DFT-r2SCAN run on Al₃CuNiPt (P3m1, #156), -2.4% [11̄00] uniaxial strain finished: bulk resistivity at room temperature = 10 micro-ohm cm
DFT-r2SCAN run on AuZn (R3̄m, #166), 4/4 SL finished: bulk resistivity at room temperature = 10 micro-ohm cm; vs measured: AuZn (Pm-3m): resistivity = 7.9 μΩ cm (298 K)
DFT-PBEsol run on AlB2-type NbB₂ finished: bulk resistivity at room temperature = 9 micro-ohm cm; vs measured: resistivity = 32 μΩ cm (300 K)
DFT-PBEsol run on Ni2In2SnSb (P-4m2) finished: bulk resistivity at room temperature = 14 micro-ohm cm
DFT-PBEsol run on AlW₆Si (Pm3̄, #200) finished: bulk resistivity at room temperature = 20 micro-ohm cm
DFT-r2SCAN run on CuIr₂Ti (P4/mmm, #123) finished: bulk resistivity at room temperature = 27 micro-ohm cm
DFT-PBEsol run on VRu₂WC₄ (Pmm2, #25) finished: bulk resistivity at room temperature = 16 micro-ohm cm
DFT-PBEsol run on NiCuRu₂ (Pmm2, #25), in the unit cell of Ru₂PtNi finished: bulk resistivity at room temperature = 16 micro-ohm cm
DFT-PBEsol run on SrAuSn (P4/nmm), on the lattice of SrRhSn finished: bulk resistivity at room temperature = 93 micro-ohm cm
DFT-PBEsol run on C40 TaSi2 (P6422) finished: bulk resistivity at room temperature = 32 micro-ohm cm; vs measured: resistivity = 46 μΩ cm
DFT-r2SCAN run on PtGe2 (Pnnm), on the lattice of PtSi2 finished: bulk resistivity at room temperature = 25 micro-ohm cm; vs measured: unstrained PtGe2 (Pnnm): resistivity = 28.2 μΩ cm
DFT-PBEsol run on rock-salt HfN (Fm-3m), +1.8% shear strain between [110] and [001] finished: bulk resistivity at room temperature = 11 micro-ohm cm; vs measured: unstrained HfN (cubic, Fm-3m): resistivity = 33 μΩ cm (298 K)
DFT-PBEsol run on GaBa (Imma, #74) finished: bulk resistivity at room temperature = 78 micro-ohm cm
DFT-PBEsol run on InRu₂Ti (Fm3̄m, #225) finished: bulk resistivity at room temperature = 36 micro-ohm cm
DFT-PBEsol run on Zr₄N₃ (I4/mmm, #139) finished: bulk resistivity at room temperature = 33 micro-ohm cm
DFT-PBEsol run on ZnLaSi (P6₃/mmc, #194) finished: bulk resistivity at room temperature = 50 micro-ohm cm
DFT-r2SCAN run on Ga₄MgSr (P6/mmm, #191) finished: bulk resistivity at room temperature = 27 micro-ohm cm
DFT-PBEsol run on CuAgZnPd (P4mm, #99) finished: bulk resistivity at room temperature = 5 micro-ohm cm
DFT-PBEsol run on ScLa₃S₄ (Cmmm, #65) finished: bulk resistivity at room temperature = 22 micro-ohm cm
DFT-PBEsol run on Al₄Ir₂Rh (R3̄m, #166) finished: bulk resistivity at room temperature = 13 micro-ohm cm
DFT-PBEsol run on ScHfN (P3m1) (remark: doubtful) finished: bulk resistivity at room temperature = 40 micro-ohm cm
DFT-r2SCAN run on SrNiAlGe2 (I4mm) finished: bulk resistivity at room temperature = 18 micro-ohm cm
DFT-r2SCAN run on Pd₂LaMgGe₂ (P3̄m1, #164) finished: bulk resistivity at room temperature = 51 micro-ohm cm
DFT-PBEsol run on NbSiAs (P4/nmm, #129), (110) biaxial strain, ε_∥ = -3%, ε_⊥ = 0 finished: bulk resistivity at room temperature = 29 micro-ohm cm; vs measured: unstrained NbSiAs (P4/nmm): resistivity = 410 μΩ cm (300 K)